First-principles data

We ran GFN1-xTB (tight binding) on CdSnGa4O8 (F-43m) (remark: without LO-TO splitting) and found that its maximum zone-center phonon frequency (no LO-TO splitting) is 678 1/cm.
We ran DFT-PBEsol on FeNi intermetallic (Pm-3m) (cell parameters taken from FePd) and found that its net magnetic moment μ is 1.9 Bohr magnetons per atom. Experiment gives unstrained Fe0.5Ni0.5 (alloy, Fm-3m) a saturation moment per atom of 1.65 μB (magnetisation).
We ran DFT-PBEsol on ordered Cd0.5Zn0.5O (R3m) ((0001) in-plane biaxial strain of -1%) and found that its out-of-plane strain normal to (0001) is 0.890 %.
When Ba3ZnP2O (P4/mmm) is calculated with HSE06@PBE, the theoretical E_g^dir is 1.280 eV.
We ran DFT-r2SCAN on ordered Ge1.5Si1.5N4 (P-6) (remark: doubtful) and found that its hole effective mass m_h* harmonically averaged over directions is 4.994 m₀.
We ran PW91 on copper zinc scandium sulfide (CuZn2ScS4) (I-42m) (remark: doubtful: it includes the strain energy of another functional's geometry) and found that its formation energy is -1.0 eV/atom.
We ran DFT-PBEsol on Ti4CN (I-4m2) ((001) in-plane biaxial strain of -1%) and found that its a-axis lattice constant is 4.116 Å, its unit-cell parameter c is 8.850 Å, its D_calc is 4.817 g/cm³, its mean nearest-neighbor separation is 2.058 Å, its shortest Ti nearest-neighbour distance is 2.053 Å and its longest Ti bond length in the first coordination shell is 2.074 Å.
When In2Ge2O7 (Fd-3m) ((001) in-plane biaxial strain of +3.6%) is calculated with DFT-PBEsol, the theoretical E_g^dir is 0.658 eV. Experimentally, unstrained In2Ge2O7 (C2/m) has a band gap of 4.43 eV.
When theta-Al2O3 (under uniaxial strain of -0.5% in the [010] direction) is calculated with DFT-PBE, the volume is 10 Å3/atom. When unstrained Al2O3 (C2/m) is measured, the volume is 9.37 Å³/atom (diffraction).
We ran DFT-PBEsol on Pd4GePb (P-6m2) and found that its D_calc is 12.12 g/cm³, its mean nearest-neighbor separation is 2.627 Å, its a-axis lattice constant is 4.461 Å, its unit-cell parameter c is 5.611 Å and its ⟨d⟩ from the Pb site to its 11 NNs is 2.822 Å.
We ran DFT-PBE on Pb2ZnSTe2 (P3m1) and found that its theoretical bandgap energy is 0.9 eV.
When CuIn4 intermetallic (I4/mmm) (under uniaxial strain of +3% in the [001] direction) is calculated with DFT-PBE (remark: doubtful), the longest In bond length in the first coordination shell is 3.481 Å.
We ran DFT-r2SCAN on MgZnNI (R3m) and found that its a-axis lattice constant is 3.497 Å, its unit-cell parameter c is 19.37 Å, its D_calc is 5.600 g/cm³ and its mean nearest-neighbor separation is 2.391 Å.
We ran SevenNet-l3i5 (machine-learned potential) on Au5CuSn6 intermetallic (P-3m1) and found that its volume is 23 Å3/atom.
When NbMo2CrN4 (P-3m1) is calculated with MACE-MPA-0 (machine-learned potential) (remark: without LO-TO splitting), the maximum zone-center phonon frequency (no LO-TO splitting) is 582 1/cm.
We ran r2SCAN+D3(BJ) on ordered Hf0.5Ti0.5Se2 (P-3m1) (under uniaxial strain of +1% in the [11-20] direction) and found that its total energy per atom referenced to zero strain is 0.748 meV/atom and its stress along the uniaxial loading direction (positive for tension) is 1.141 GPa.
When barium scandium tin oxide (BaSc2SnO6) (R32) (external pressure of 12 GPa) is calculated with DFT-r2SCAN, the theoretical bandgap energy is 1.7 eV.
We ran DFT-PBEsol on ZrP2 (P6/mmm) (on the lattice of YP2) and found that its mean nearest-neighbor separation is 2.590 Å and its ⟨d⟩ from the Zr site to its 12 NNs is 3.011 Å.
We ran PET-OMat-S (machine-learned potential) on CoAl intermetallic (R-3m) and found that its volume is 12 Å3/atom.
We ran DFT-PBEsol on PtAs2O6 (P-31m) and found that its minimum optical phonon frequency ω_min at the Γ point (imaginary modes negative) is 163.0 1/cm.
We ran DFT-HSE06 on an atomically thin sheet of YAsSe2Te (remark: doubtful) and found that its ionisation energy is 7.2 eV.
We ran GLLB-SC on ordered Hg0.5Zn0.5S (P6_3mc) (external pressure of 1.5 GPa) and found that its theoretical bandgap energy is 1.3 eV.
We ran DFT-PBEsol on Ti5Mo2C3N4 (Imm2) (-1.5% biaxial strain in the (100) plane) and found that its longest C bond length in the first coordination shell is 2.187 Å and its out-of-plane strain normal to (100) is 0.964 %.
When ordered Ge0.5Si0.5O2 (F-43m) is calculated with DFT-r2SCAN, the electron effective mass m* is 0.49 m₀.
We ran DFT-PBEsol on NbW4 intermetallic (C2/m) and found that its volume is 16 Å3/atom.
When an atomically thin sheet of ordered In0.5Ga0.5Se (under an in-plane biaxial strain of +1%) is calculated with DFT-HSE06, the theoretical bandgap energy is 2.4 eV.
When zinc telluride (ZnTe) (P6_3mc) (external pressure of 2 GPa) is calculated with DFT-PBEsol, the volumetric strain is -3.554 %.
We ran MACE-MPA-0 (machine-learned potential) on CdZn2Sn intermetallic (F-43m) and found that its minimum optical phonon frequency ω_min at the Γ point (imaginary modes negative) is 67.14 1/cm.
We ran WC on wurtzite AlP and found that its theoretical E_g^dir is 2.339 eV. In experiments on AlP (phase not stated), the smallest direct gap is 3.62 eV (77 K).
We ran DFT-PBE on InAl5P6 (Cm) and found that its hole effective mass m_h* harmonically averaged over directions is 0.412 m₀.
We ran DFT-PBE on copper bismuth sulfide (CuBiS2) (Pnma) (+3.6% (001) biaxial strain, out-of-plane dimension fixed) (remark: doubtful) and found that its avg. in-plane stress (+ = tension) is 3.326 GPa.
When ruthenium niobium oxide (RuNbO4) (I-4m2) is calculated with DFT-PBE (remark: doubtful), the DOS spin polarization near E_F is -24.70 % and the maximum local spin moment is 0.236 μ_B.